First-principles data

orthorhombic TiMn$_{2}$B$_{4}$ (#71) by DFT (r2SCAN) -> energy of formation -0.71 eV/atom
tetragonal Pb$_{4}$SnS$_{4}$Te (#107), ε_[100] = +1%, uniaxial by hybrid DFT (HSE06) -> calculated smallest direct gap 0.931 eV
B7NP6 (I-4m2), +3% biaxial strain in the (001) plane by HSEsol -> calculated smallest direct gap 1.183 eV
Ca2BiNbO6 (C2/m), -1% uniaxial strain along [010] by DFT (PBEsol) -> volume 13.7 Å³/atom
triclinic C$_{22}$H$_{32}$S$_{4}$ (#2) by HSE06+D3(BJ) -> calculated band gap 2.65 eV
RbPbRhF6 (F-43m), at 2 GPa by DFT (r2SCAN) -> volume 14.2 Å³/atom
orthorhombic BaSrRhH$_{5}$ (#44) by DFT (r2SCAN) (remark: doubtful) -> hole mass (harmonic mean over directions) 1.814 m_e
cubic TaW$_{2}$ (#227) by hybrid DFT (HSE06) -> energy of formation 0.05 eV/atom
monoclinic WO3 (P21/c), +1.5% biaxial strain in the (010) plane, other dimensions held by DD-RSH-CAM+SOC -> calculated smallest direct gap 3.198 eV; vs lab value: unstrained WO3 (P21/c): smallest direct gap = 3.5 eV (direct optical gap, photoelectrochemical)
SnSi8C (R3m), -1.6% uniaxial strain along [11-20] by hybrid DFT (HSE06) -> volume 19.2 Å³/atom
monoclinic Sn$_{2}$H$_{2}$Cl$_{4}$ (#14) by PBEsol+D3 (remark: doubtful: it relaxed to a cell whose proportions differ from the given one's by over 8%) -> mean electron mass 1.19 m_e
hexagonal VC (#187) by DFT (r2SCAN) -> density of states within about 0.2 eV of the Fermi level 0.353 states/eV per atom, mean Fermi velocity 3.734 10⁵ m/s, spin polarisation near the Fermi level 8.75 %, shear modulus (Hill average) 161.0 GPa, Young's modulus (Hill average) 407.2 GPa, elastic constant C11 495.8 GPa; vs lab value: VC (Fm-3m): shear modulus = 157 GPa (298 K), Young's modulus = 422 GPa
monoclinic Na$_{2}$LiCa$_{6}$N$_{3}$S$_{3}$ (#12) by DFT (r2SCAN) -> hole mass (harmonic mean over directions) 0.607 m_e
monoclinic Ti$_{3}$N$_{2}$O (#12), in the unit cell of Ti$_{3}$C$_{2}$O by DFT (r2SCAN) -> density of states within about 0.4 eV of the Fermi level 0.455 states/eV per atom, shear modulus (Hill average) 136.2 GPa, Young's modulus (Hill average) 338.9 GPa, Poisson's ratio (Hill average) 0.244, longitudinal speed of sound in a polycrystal 8.810 km/s, transverse speed of sound in a polycrystal 5.127 km/s
rhombohedral ordered Mg$_{0.25}$Cd$_{0.25}$Zn$_{0.5}$O (#160), ε_[0001] = -1%, uniaxial by DFT (r2SCAN) -> energy relative to the unstrained cell 0.753 meV/atom, uniaxial stress, positive in tension -1.805 GPa
Cu6Sn (R-3m), +1.5% biaxial strain in the (10-10) plane by DFT (PBEsol) -> density of states within about 0.2 eV of the Fermi level 0.297 states/eV per atom, energy relative to the unstrained cell 1.499 meV/atom, mean in-plane stress, positive in tension 0.948 GPa
tetragonal LaNd$_{2}$SnO (#123), -2% biaxial strain parallel to (001) by DFT (PBEsol) -> strain normal to the (001) plane 1.154 %
orthorhombic HfSiO$_{4}$ (#65) by hybrid DFT (HSE06) -> calculated smallest direct gap 3.567 eV, hole mass (harmonic mean over directions) 1.617 m_e
orthorhombic C$_{5}$H$_{5}$NO$_{3}$ (#62), at a pressure of 1 GPa by r2SCAN+D3(BJ) -> volume 9.0 Å³/atom; vs lab value: C5H5NO3 (Pnma) at ambient pressure: volume = 10.29 Å³/atom (293 K, diffraction)
tetragonal Mg$_{2}$Ge$_{5}$ZnO$_{8}$ (#99) by TASK -> median energy of the optical transitions 6.857 eV
orthorhombic Mg$_{2}$Au$_{2}$Ga (#43) by PET-MAD-S 1.6 (machine-learned potential) (remark: without LO-TO splitting) -> top optical phonon 228 cm-1
orthorhombic ordered MgBeS$_{1.5}$Te$_{0.5}$ (#47) by DFT (PBEsol) -> density of states within about 0.2 eV of the Fermi level 0.094 states/eV per atom
orthorhombic SrPdCoAl$_{5}$ (#44) by DFT (PBEsol) -> elastic Debye temperature 395.6 K
orthorhombic RuP$_{4}$ (#20) by HSE12s+SOC -> volume 15.2 Å³/atom; vs lab value: RuP4 (P-1): volume = 15.44 Å³/atom (diffraction)